First-principles data

HSEsol+SOC gives monoclinic Ni2Ag5 (C2/m) a theoretical band gap of 0.0 eV.
DFT (r2SCAN) predicts that monoclinic ordered CsLiCdTe1.5Se0.5 (C2) has a hole mass (harmonic mean over directions) of 0.635 m_e, a highest zone-centre vibration of the computed cell of 303.4 cm⁻¹ and an energy of mixing from CsLiCdTe2 and CsLiCdSe2 in the I-4m2 structure of 7.066 meV/atom.
MACE-MPA-0 (machine-learned potential) predicts that monoclinic MgHg3RhNi (C2/m) (at 12 GPa) has a volume of 19 Å³ per atom.
PET-OMAD-S (machine-learned potential) gives tetragonal LuInN2 (I41/amd) a formation energy of -0.7 eV per atom.
DFT (PBEsol) predicts that hexagonal Ga2S3 (-1% biaxial strain in the (11-20) plane) has a volume of 21 Å³ per atom. Experimentally, unstrained Ga2S3 (Cc) has a volume of 21.34 Å³/atom (294 K, diffraction).
DFT (r2SCAN) gives trigonal ordered Ga2.5Al0.5As2Bi (P3m1) (on the lattice of Ga5AlAs4Sb2) a mean distance to the nearest neighbour of 2.476 Å and a mean distance from the Bi site to its 4 nearest neighbours of 2.640 Å.
PET-OMAD-S (machine-learned potential) predicts that HfScB4 (P6/mmm) (2 + 2 superlattice) has a volume of 10 Å³ per atom.
SCAN0 gives monoclinic Mg2BeS3 (Cc) a theoretical smallest direct gap of 5.565 eV.
non-SCC DFTB (tight binding) gives SiC (P3m1) (+3% uniaxial strain along [11-20], other dimensions held) (remark: without LO-TO splitting) a highest zone-center phonon of 783 cm⁻¹. Experiment gives unstrained SiC (3-layer polytype, F-43m) a highest zone-centre phonon of 795 cm⁻¹ (Raman).
DFT (LDA) gives trigonal Sn2As2Te5 (P-3m1) (+2% biaxial strain in the (0001) plane) (remark: doubtful: differences from other cells or methods may come from unequal k-meshes, smearings or other settings) a lowest optical phonon at the zone centre (negative if imaginary) of -31.02 cm⁻¹.
sX-LDA gives trigonal HfZrPtSe6 (P3m1) (+1% biaxial strain in the (0001) plane) an energy relative to the unstrained cell of 2.263 meV/atom and a mean in-plane stress, positive in tension of 1.649 GPa.
DFT (r2SCAN) predicts that Sn2BiSbSe5 (Cm) has a formation energy of -0.3 eV per atom.
CAM-B3LYP predicts that tetragonal CdBeSSe (P-4m2) has a theoretical band gap of 5.5 eV.
DFT (r2SCAN) gives AgNi2Cu3 (P6/mmm) a density of states within about 0.2 eV of the Fermi level of 0.578 states/eV per atom.
DFT (PBEsol) predicts that orthorhombic ordered Sc0.5Ga0.5BN2 (Cmmm) has a volume of 8 Å³ per atom.
hybrid DFT (HSE06) gives B6N5Sb (Pmm2) a theoretical band gap of 0.0 eV.
vdW-DF2 predicts that orthorhombic CaAuAgGe2 (F222) has a volume of 24 Å³ per atom.
DFT (PBEsol) gives monoclinic ordered Cs0.5K1.5AuBi (Pm) (remark: doubtful) a hole mass (harmonic mean over directions) of 1.680 m_e.
DFT (PBEsol) predicts that rhombohedral RuCo2Ni2 (R-3m) has a formation energy of 0.1 eV per atom.
rVV10 predicts that triclinic AsCl2Br (P1) (at 4 GPa) has a volume of 25 Å³ per atom.
DFT (r2SCAN) predicts that orthorhombic BeCdSe2 (Pmc21) has an electron effective mass of 0.17 electron masses.
hybrid DFT (HSE06) predicts that tetragonal Y3Ru2Au (P4/mmm) (+3% uniaxial strain along [100], other dimensions held) has a density of states within about 0.2 eV of the Fermi level of 0.437 states/eV per atom.
DFT (LDA) gives cubic BiYF6 (Fm-3m) a volume of 21 Å³ per atom.
DFT (r2SCAN) gives cubic Zn3Ge (Pm-3m) (on the lattice of Cu3Ge) an electron-phonon coupling constant λ of 0.384 and an electrons' mean free path at 300 K of 17.93 nm.